Task: estimate the r²SCAN result for Nb6Sn5 (Immm).
Answer: ΔHf -0.2 eV atom⁻¹

Task: estimate the r²SCAN result for B6O (Cmcm).
Answer: ΔHf -0.8 eV atom⁻¹

Q: What does HSE06 give for YBO₃ (Cmcm, orthorhombic)?
A: The ΔHf is -3.3 eV atom⁻¹.

Q: What does PBEsol give for ZrTi₂H₄ (zirconium titanium hydride) (Fd-3m, cubic)?
A: The ΔHf is -0.6 eV atom⁻¹.

Task: estimate the r²SCAN result for Ni₃In₂S₂ (nickel indium sulfide) (R-3m, rhombohedral).
Answer: ΔHf -0.5 eV atom⁻¹

Task: estimate the r²SCAN result for CaRuO₃ (calcium ruthenium oxide) (Pnma, orthorhombic).
Answer: ΔHf -2.1 eV atom⁻¹

Q: What does r²SCAN give for MnAl₅ intermetallic (P-62m, hexagonal)?
A: The ΔHf is -0.1 eV atom⁻¹.

Task: estimate the r²SCAN result for Ca₃Ga₃N₅ (calcium gallium nitride) (P-1, triclinic).
Answer: ΔHf -0.8 eV atom⁻¹

Q: What does r²SCAN give for BaSr3Si4O12 (C2)?
A: The ΔHf is -3.2 eV atom⁻¹.

Q: What does r²SCAN give for ZrTiN (zirconium titanium nitride) (Pmmn, orthorhombic)?
A: The ΔHf is -1.3 eV atom⁻¹.

Q: What does r²SCAN give for V12Al3C8 (P63/mcm)?
A: The ΔHf is -0.6 eV atom⁻¹.

Q: What does r²SCAN give for Co₂VSe₃ (cobalt vanadium selenide) (P6₃/mmc, hexagonal)?
A: The ΔHf is -0.5 eV atom⁻¹.

Q: What does r²SCAN give for ordered Mn₅Ge₁.₅Si₁.₅ (P-62m, hexagonal)?
A: The ΔHf is -0.3 eV atom⁻¹.

Q: What does r²SCAN give for ThFe₃Al₂ intermetallic (Cmmm, orthorhombic)?
A: The ΔHf is -0.2 eV atom⁻¹.

Task: estimate the r²SCAN result for antiperovskite TlTi₃C.
Answer: ΔHf -0.5 eV atom⁻¹

Task: estimate the r²SCAN result for WLi₂O₄-IV (C2/c, monoclinic).
Answer: ΔHf -2.4 eV atom⁻¹
Experiment gives WLi2O4 (hexagonal, R-3) a formation enthalpy of -1603.7 kJ/mol (298 K).

Task: estimate the r²SCAN result for Ca₃Cd intermetallic (Pnma, orthorhombic) (NM calculation).
Answer: ΔHf -0.2 eV atom⁻¹

Q: What does r²SCAN give for ordered Ba₀.₅Sr₀.₅O (R-3m, rhombohedral)?
A: The ΔHf is -2.9 eV atom⁻¹.

Task: estimate the HSE06 result for layered perovskite TiSr₂O₄.
Answer: ΔHf -3.2 eV atom⁻¹
Experiment gives it a formation enthalpy of -2288 kJ/mol (298 K, Kubaschewski's thermochemical tables).

Q: What does rev-vdW-DF2 give for Bi4SiTe7 (P-3m1)?
A: The ΔHf is -0.1 eV atom⁻¹.

Task: estimate the r²SCAN result for TiSn2O6 (Pbcn) (no spin).
Answer: ΔHf -2.3 eV atom⁻¹

Task: estimate the r2SCANh result for wurtzite-derived MoZn₃N₄.
Answer: ΔHf -0.4 eV atom⁻¹

Task: estimate the r²SCAN result for Ta2CoB2 (Immm).
Answer: ΔHf -0.7 eV atom⁻¹

Task: estimate the r²SCAN result for V₂MnGa intermetallic (Immm, orthorhombic) (NM calculation).
Answer: ΔHf -0.1 eV atom⁻¹

Task: estimate the r²SCAN result for TlNi₂S₂ (thallium nickel sulfide) (I4/mmm, tetragonal) (NM calculation).
Answer: ΔHf -0.4 eV atom⁻¹

Q: What does r²SCAN give for Sr5Nb4O15 (P-3c1)?
A: The ΔHf is -3.2 eV atom⁻¹.

Q: What does r²SCAN give for HfNb₂C₂ (hafnium niobium carbide) (Immm, orthorhombic)?
A: The ΔHf is -0.7 eV atom⁻¹.

Task: estimate the r2SCAN+rVV10 result for CaSnSe₂ (calcium tin selenide) (I4₁/amd, tetragonal).
Answer: ΔHf -1.4 eV atom⁻¹

Task: estimate the r²SCAN result for MgZr₅In₃ intermetallic (P6₃/mcm, hexagonal).
Answer: ΔHf -0.3 eV atom⁻¹

Q: What does r2SCAN+U give for NiTiTeO6 (R3)?
A: The ΔHf is -1.8 eV atom⁻¹.

Q: What does r²SCAN give for Hf₃Zn₅ intermetallic (Cmcm, orthorhombic)?
A: The ΔHf is -0.2 eV atom⁻¹.

Task: estimate the r²SCAN result for orthorhombic FeS₂.
Answer: ΔHf -0.5 eV atom⁻¹
When it is measured, the formation enthalpy is -169.4 kJ/mol (marcasite, 298 K).